DFT results

Experimentally, NaNbO3 (Pbcm) has a band gap of 3.45 eV (orthorhombic perovskite).
Q: What does DFT-PBE give for P-phase sodium niobate (Pbcm)?
A: The computed bandgap is 2.47 eV.

Q: What does r²SCAN0 give for alpha-indium(I) chloride (P2_13) (r2SCAN+rVV10 optimized structure)?
A: The computed bandgap is 3.43 eV.

In the lab, ZnAs2 (P21/c) shows a band gap of 1.05 eV (a direct gap, at an unstated temperature, from exciton absorption spectra).
Task: estimate the DFT-HSE06 result for ZnAs2 (P21/c).
Answer: computed bandgap 0.92 eV

In experiments on GaInO3 (β-Ga2O3 type, C2/m), the band gap is 3.3 eV (approximate).
Q: What does mTASK give for hexagonal GaInO3 (P6_3/mmc) (based on the r2SCAN crystal structure)?
A: The computed bandgap is 3.37 eV.

In the lab, LaGaO3 (Pnma) shows a band gap of 4.4 eV (orthorhombic perovskite).
Q: What does QSGW give for orthorhombic LaGaO3 (Pnma) (on the r2SCAN structure)?
A: The computed bandgap is 7.14 eV.

Experiment gives Ga2S5Sn2 (orthorhombic) a band gap of 2.02 eV.
Q: What does G0W0@PBE give for Ga2S5Sn2 (Pna2_1) (based on the r2SCAN crystal structure)?
A: The computed bandgap is 2.48 eV.

Experiment gives Li2Se4SnZn (Pc) a band gap of 2.0 eV (powder, diffuse reflectance).
Q: What does HSE06, corrected for spin-orbit coupling give for wurtz-kesterite Li2Se4SnZn?
A: The computed bandgap is 2.49 eV.

Experimentally, MnF2 (P42/mnm) has a band gap of 9.0 eV (rutile).
Task: estimate the PBE0 result for rutile manganese(II) fluoride (cell and ions relaxed in r2SCAN+U).
Answer: computed bandgap 5.56 eV